Q: What does HSE06+D3 give for Ba1 O9 Ti4 (Pmmn, orthorhombic)?
A: The static permittivity is 39.3.
Experiment gives it a static permittivity of 38 (ceramic, at 4 GHz).

Task: estimate the revPBE+D3 result for magnesite (MgCO₃) (R3̄c, rhombohedral).
Answer: static permittivity 6.9
Experiment gives it a static permittivity of 8.1 (298 K).

Q: What does HSEsol give for Bi1 O4 Ta1 (Pnna, orthorhombic)?
A: The static permittivity is 51.9.
In experiments on Bi1 O4 Ta1 (phase not stated), the static permittivity is 43.5 (ceramic, at microwave frequency).

Q: What does revPBE give for rock-salt BaS (Fm3̄m, cubic)?
A: The static permittivity is 16.3.
In the lab, it shows a static permittivity of 11.3.

Task: estimate the r2SCANh result for m-GaTe.
Answer: static permittivity 9.3
Experimentally, it has a static permittivity of 9.66 (monoclinic, in the basal plane).

Q: What does r²SCAN give for scheelite-type SrMoO₄ (I4₁/a, tetragonal)?
A: The static permittivity is 9.2.
Experimentally, it has a static permittivity of 9.49 (ceramic, microwave frequency).

Task: estimate the r2SCAN+U+rVV10, with HSE06's ε∞ result for orthorhombic CuGeO₃.
Answer: static permittivity 7.0

Task: estimate the r2SCAN+D4 result for F2 Pb1 (Fm3̄m, cubic).
Answer: static permittivity 35.1
As measured, it has a static permittivity of 29 (fluorite, single crystal, 298 K).

Task: estimate the r2SCAN+D3 result for wurtzite CdS (P63mc).
Answer: static permittivity 8.7
Experimentally, CdS (P63mc) has a static permittivity of 9.02 (single crystal, 300 K, component for shear acoustic mode).

Task: estimate the r2SCAN+D3 result for chalcostibite CuSbS2 (Pnma).
Answer: static permittivity 23.1
As measured, it has a static permittivity of 100 (295 K, at 10 GHz, along chain axis).

Task: estimate the r2SCAN+D3 result for layered perovskite La₂Ti₂O₇ (P2₁, monoclinic).
Answer: static permittivity 56.4
Experimentally, it has a static permittivity of 47 ((110) layered perovskite, at microwave frequency).

Q: What does GGA-PBEsol give for scheelite SrWO₄ (I4₁/a, tetragonal)?
A: The static permittivity is 9.4.
As measured, SrWO4 (I41/a) has a static permittivity of 7.9 (ceramic, microwave frequency).

Task: estimate the r2SCAN+rVV10 result for monoclinic Li₂CO₃.
Answer: static permittivity 5.3
In the lab, it shows a static permittivity of 4.9 (291 K, at 0.2 MHz).

Q: What does HSE06 give for As1 K1 O5 Ti1 (Pna2₁, orthorhombic)?
A: The static permittivity is 15.9.
In experiments on As1 K1 O5 Ti1 (Pna21), the static permittivity is 18.

Q: What does revPBE+D3 give for rock-salt LiCl?
A: The static permittivity is 9.9.
Experiment gives it a static permittivity of 12 (NaCl type, infrared reflectivity oscillator fit).

Q: What does r2SCAN+D3 give for yttrium gallium garnet (Y₃Ga₅O₁₂)?
A: The static permittivity is 12.3.
Experimentally, it has a static permittivity of 12.6 (garnet).

Task: estimate the r²SCAN result for melilite-type Ca₂MgSi₂O₇.
Answer: static permittivity 10.7
As measured, Ca2MgSi2O7 (P-421m) has a static permittivity of 11.7 (in the basal plane, 295 K, capacitance).

Task: estimate the HSEsol result for Al1 Ca2 O6 Ta1 (P2₁/c, monoclinic).
Answer: static permittivity 20.3
Measurements on Ca(Al0.5Ta0.5)O3 (alloy, perovskite, P21/c) find a static permittivity of 20 (ceramic, microwave frequency).

Q: What does r²SCAN give for ScF3 (Pm-3m)?
A: The static permittivity is 7.3.

Q: What does revPBE give for chalcopyrite CdGeP₂?
A: The static permittivity is 15.7.
Experiment gives it a static permittivity of 12.02 (chalcopyrite).

Task: estimate the r2SCAN+rVV10 result for trigonal Se (P3221).
Answer: static permittivity 11.9
As measured, Se (P3221) has a static permittivity of 8.5 (hexagonal (grey, metallic), at 3.3 cm wavelength).

Task: estimate the GGA-PBE result for B4 Li2 O7 (I4₁cd, tetragonal).
Answer: static permittivity 5.7
In the lab, it shows a static permittivity of 9.5 (single crystal, for (110)-<001> SAW cut).

Task: estimate the GGA-PBEsol result for Ba1 F4 Ni1 (Cmc2₁, orthorhombic).
Answer: static permittivity 12.4

Task: estimate the HSE06 result for B1 KBr.
Answer: static permittivity 5.3
As measured, it has a static permittivity of 4.9 (B1, 10^2 to 10^10 Hz).

Task: estimate the r2SCAN+U, with PBEsol+U's ε∞ result for 6H-B phase of Ba₃NiSb₂O₉.
Answer: static permittivity 18.7
Measurements on Ba3NiSb2O9 (P63/mmc) find a static permittivity of 14 (ceramic, at 7.8 GHz).

Q: What does GGA-PBEsol give for rock-salt SrO (Fm3̄m, cubic)?
A: The static permittivity is 19.7.
In experiments on it, the static permittivity is 13.3 (273 K, dielectric measurement at 2 MHz).

Task: estimate the PBE0 result for Ba1 Nd2 O5 Zn1 (I4/mcm, tetragonal).
Answer: static permittivity 25.8
Measurements on it find a static permittivity of 22.6 (ceramic, at 8.9 GHz).

Q: What does BLYP give for MgGa2S4 (C2/c)?
A: The static permittivity is 11.0.

Task: estimate the GGA-PBE result for Y3Fe5O12 (Ia-3d).
Answer: static permittivity 28.1
In the lab, Y3Fe5O12 (Ia-3d) shows a static permittivity of 15 (garnet, commercial microwave garnet).

Q: What does PBE+D3 give for B1 CaS?
A: The static permittivity is 11.3.
Measurements on it find a static permittivity of 9.3.

Task: estimate the r2SCANh result for langasite-type Sr₃Ga₃TaSi₂O₁₄.
Answer: static permittivity 13.1
When it is measured, the static permittivity is 13.1 (Ca3Ga2Ge4O14 type, single crystal, in the basal plane).

Task: estimate the LDA result for Al1 N1.
Answer: static permittivity 8.5
Measurements on Al1 N1 (P63mc) find a static permittivity of 8.5 (wurtzite, approximate).